Calculated properties

CaCoSi2O6 (C2/c); r2SCAN+U; largest atomic magnetic moment 2.63 μB; J_s 0.00 T; energy gain of the FM state over the most stable alternative spin configuration -2 meV per magnetic atom [lab value: ordered moment = 3.3 μB (for Co, neutron powder diffraction)]
Ba2 Ge2 Mg1 (P4/mbm, No. 127); r2SCAN+rVV10; largest atomic magnetic moment 0.06 μB; J_s 0.03 T; absolute spin polarisation at the Fermi level 57 %; energy gain of the FM state over the most stable alternative spin configuration 26 meV per magnetic atom
Fe1 Pd2 Sn1 (Fm-3m, No. 225); r2SCAN (remark: the magnetic order is undecided); largest atomic magnetic moment 3.30 μB; J_s 0.63 T; absolute spin polarisation at the Fermi level 40 %; energy gain of the FM state over the most stable alternative spin configuration 4 meV per magnetic atom
CoTeSeBr2 (Pm); r2SCAN+rVV10; largest atomic magnetic moment 0.22 μB; J_s 0.03 T; absolute spin polarisation at the Fermi level 52 %; energy gain of the FM state over the most stable alternative spin configuration 6 meV per magnetic atom
H1 Ni1 Ti1 (P4/mmm, No. 123); r2SCAN; largest atomic magnetic moment 0.55 μB; J_s 0.52 T; absolute spin polarisation at the Fermi level 8 %; energy gain of the FM state over the most stable alternative spin configuration 16 meV per magnetic atom
B1 N1 Pa1 Tc1 (P4/nmm, No. 129); r2SCAN (remark: the magnetic order is undecided); largest atomic magnetic moment 0.07 μB; J_s 0.04 T; absolute spin polarisation at the Fermi level 5 %; energy gain of the FM state over the most stable alternative spin configuration 0.0 meV per magnetic atom
B4 Ti1 U1 (P6/mmm, No. 191); r2SCAN (remark: the magnetic order is undecided); largest atomic magnetic moment 0.94 μB; J_s 0.22 T; absolute spin polarisation at the Fermi level 27 %; energy gain of the FM state over the most stable alternative spin configuration 3 meV per magnetic atom
Rh4H3 (Fd-3m); r2SCAN; largest atomic magnetic moment 0.65 μB; J_s 0.63 T; absolute spin polarisation at the Fermi level 30 %; energy gain of the FM state over the most stable alternative spin configuration 36 meV per magnetic atom
S2 Sn1 V1 (P-6m2, No. 187); r2SCAN+rVV10; largest atomic magnetic moment 0.74 μB; J_s 0.00 T; absolute spin polarisation at the Fermi level 0.0 %; energy gain of the FM state over the most stable alternative spin configuration -11 meV per magnetic atom
Cr1 Ge3 Nb4 (I4/mcm, No. 140); r2SCAN; largest atomic magnetic moment 2.80 μB; J_s 0.00 T; absolute spin polarisation at the Fermi level 0.0 %; energy gain of the FM state over the most stable alternative spin configuration -420 meV per magnetic atom
NiF2 (R-3m); r2SCAN+U (remark: the magnetic order is undecided); largest atomic magnetic moment 1.75 μB; J_s 0.66 T; energy gain of the FM state over the most stable alternative spin configuration 0.0 meV per magnetic atom [lab value: NiF2 (rutile, P42/mnm): ordered moment = 2 μB (for Ni)]
NbCrP (Pnma); r2SCAN; largest atomic magnetic moment 1.78 μB; J_s 0.53 T; absolute spin polarisation at the Fermi level 3 %; energy gain of the FM state over the most stable alternative spin configuration 37 meV per magnetic atom
C2 Ni1 Y2 (I4/mmm, No. 139); r2SCAN; largest atomic magnetic moment 0.77 μB; J_s 0.00 T; absolute spin polarisation at the Fermi level 0.0 %; energy gain of the FM state over the most stable alternative spin configuration -69 meV per magnetic atom
Be1 Co1 Ni1 Si1 (P42/mmc, No. 131); r2SCAN; largest atomic magnetic moment 0.89 μB; J_s 0.31 T; absolute spin polarisation at the Fermi level 35 %; energy gain of the FM state over the most stable alternative spin configuration 34 meV per magnetic atom
Fe1 Li2 Mn1 O4 (I-4m2, No. 119); r2SCAN+U (remark: the magnetic order is undecided); largest atomic magnetic moment 3.90 μB; J_s 0.00 T
Ag1 O2 Sr1 (Cmcm, No. 63); r2SCAN+rVV10; largest atomic magnetic moment 0.14 μB; J_s 0.00 T; energy gain of the FM state over the most stable alternative spin configuration -4 meV per magnetic atom
chalcopyrite AgFeSe2 (I-42d); r2SCAN+rVV10; largest atomic magnetic moment 3.43 μB; J_s 0.00 T; energy gain of the FM state over the most stable alternative spin configuration -442 meV per magnetic atom
Sr8Ni2GeSi (P-6m2); r2SCAN; largest atomic magnetic moment 0.13 μB; J_s 0.00 T; absolute spin polarisation at the Fermi level 1 %
H6 La2 Ru1 (Fm-3m, No. 225); r2SCAN (remark: the magnetic order is undecided); largest atomic magnetic moment 0.09 μB; J_s 0.07 T; absolute spin polarisation at the Fermi level 17 %; energy gain of the FM state over the most stable alternative spin configuration 0.0 meV per magnetic atom
ZrAuAl (Pnma); r2SCAN; largest atomic magnetic moment 0.28 μB; J_s 0.11 T; absolute spin polarisation at the Fermi level 20 %; energy gain of the FM state over the most stable alternative spin configuration 8 meV per magnetic atom
Mg1 Sr1 Te1 Zn1 (F-43m, No. 216); r2SCAN+rVV10 (remark: the magnetic order is undecided); largest atomic magnetic moment 0.10 μB; J_s 0.05 T; absolute spin polarisation at the Fermi level 3 %
Br4 Nb1 O2 V1 (C2, No. 5); r2SCAN+rVV10; largest atomic magnetic moment 0.67 μB; J_s 0.00 T
antiperovskite Mn3CuN (Pm-3m, No. 221); PBE; largest atomic magnetic moment 2.47 μB; J_s 0.00 T; absolute spin polarisation at the Fermi level 0.0 %; energy gain of the FM state over the most stable alternative spin configuration -108 meV per magnetic atom [lab value: Mn3CuN (tetragonal, P4/mmm): ordered moment = 2.85 μB (for Mn, Mn I and II sites, approximate)]
B4 Cr1 U1 (P6/mmm, No. 191); PBE; largest atomic magnetic moment 0.88 μB; J_s 0.21 T; absolute spin polarisation at the Fermi level 40 %; energy gain of the FM state over the most stable alternative spin configuration 1 meV per magnetic atom